Simulation summary

monoclinic gold aluminum rhodium sulfide (Au3Al2RhS6) [C2/m]
functional: r²SCAN
formation energy: -0.8 eV per atom

cubic intermetallic NbW3 [Fm-3m]
functional: r²SCAN
volume: 16 Å³ per atom

fergusonite NbLaO4
functional: GGA-PBEsol
volume: 14 Å³ per atom
experiment: volume 13.95 Å³/atom (diffraction)

ZrNiGe [P4/nmm]
functional: PET-OMat-S (machine-learned potential)
remark: without LO-TO splitting
highest zone-center phonon: 256 cm⁻¹

hexagonal intermetallic TaRhFe [P6_3/mmc]
functional: HSE
lowest optical phonon at the zone centre (negative if imaginary): 98.41 cm⁻¹

orthorhombic scandium titanium nitride (Sc2TiN3) [Immm]
functional: r²SCAN
density: 4.683 g/cm³
mean distance to the nearest neighbour: 2.171 Å
lattice constant a: 3.100 Å
lattice constant b: 4.403 Å
lattice constant c: 9.342 Å
mean distance from the Ti site to its 6 nearest neighbours: 2.163 Å

triclinic Sn2Pb2CaSr3O12 [P1]
functional: r²SCAN
volume: 14 Å³ per atom

2H-Ag, -1% (11-20) biaxial strain
functional: r²SCAN
volume: 17 Å³ per atom
experiment: unstrained Ag (P63/mmc): volume 17.81 Å³/atom (diffraction)